Simulation summary

GeIrU [Pnma] | r2SCAN+rVV10 | volume 18.8 Å³ per atom
CsF$_{5}$Pd$_{2}$ [Imma] | r2SCAN | volume 17.2 Å³ per atom; vs measured: volume = 17.03 Å³/atom (diffraction)